DFT results

TaMoS4, freestanding sheet by GGA-PBEsol => vacuum work function 6.0 eV
SrCd [Pm-3m], (110) surface, 16.9 Å film by r2SCAN meta-GGA => vacuum work function 2.9 eV
cesium monoxide [Pnnm] by PBEsol+D3 (remark: doubtful: it relaxed to a cell whose proportions differ from the given one's by over 8%) => mean atomic volume 29 A^3/atom; vs experiment: Cs2O (R-3m): volume 33.10 Å³/atom (diffraction)
In2AlGaTe4 [P3m1] by vdW-DF-C09 => alloy formation enthalpy from the P-6m2 parent compounds InGaTe2 and InAlTe2 -3.611 meV per atom
ordered WSe0.25Te1.75 [Pm], freestanding sheet, 1 layer by PBE+D3(BJ) => vacuum work function 4.3 eV
Pt6CoNiSi8 [Cm] by GGA-PBEsol => density ρ 11.14 g/cm^3, ⟨dNN⟩ 2.353 angstrom, unit-cell edge length a 11.75 angstrom, length of lattice vector b 7.070 angstrom, lattice parameter c 5.431 angstrom, conventional-cell β 90.22 °
BiInSe2Te [R3m], freestanding sheet, 3 layers by PET-OMAD-S+D3(BJ) (machine-learned potential) => cleavage energy 0.7 J/m²
C40 tungsten disilicide by r2SCAN meta-GGA => unit-cell edge length a 4.581 angstrom, lattice parameter c 6.613 angstrom; vs experiment: a = 4.614, c = 6.414 Å (hexagonal)
Ga3SbAs2 [P3m1], (11-20) surface, 6.3 Å film by GGA-PBE => ⟨dNN⟩ 2.513 angstrom, extent of the slab's atomic coordinates along the surface normal 4.980 angstrom, minimum nearest-neighbour distance 2.460 angstrom
Ru2GeSi [P21] by GGA-PBEsol => unit-cell edge length a 4.752 angstrom, length of lattice vector b 4.761 angstrom, lattice parameter c 4.768 angstrom, density ρ 9.326 g/cm^3, ⟨dNN⟩ 2.409 angstrom, conventional-cell β 90.95 °
HfTi2Nb3N6 [Pmm2] by GGA-PBE => mean atomic volume 11 A^3/atom
beta-gallium(II) sulfide, freestanding sheet, 2 layers by r2SCAN+D3(BJ) => ionization potential 6.3 eV; vs experiment: GaS (P63/mmc): ionisation energy 6.5 eV